At the PBEsol level, hexagonal WSi2 (P6222) shows a volume of 13 A^3/atom. Measurements on WSi2 (I4/mmm) find a volume of 13.48 Å³/atom (diffraction).
At the PBEsol level, epsilon-niobium mononitride (#194) (started as P63/mmc (form 1)) shows a N(E) within ~0.2 eV of EF of 0.679 states/eV per atom.
At the r²SCAN level, PtIr₃SiGe₃ (#6) (remark: doubtful: it includes the strain energy of another functional's geometry) shows a formation enthalpy of -0.5 eV/atom.
At the LDA level, M'-yttrium tantalate (#13) (remark: doubtful: it includes the strain energy of another functional's geometry) shows a formation enthalpy of -3.6 eV/atom. Experimentally, it has a formation enthalpy of -2067 kJ/mol (M' monoclinic, powder, 298 K, oxide melt solution calorimetry with literature oxide enthalpies).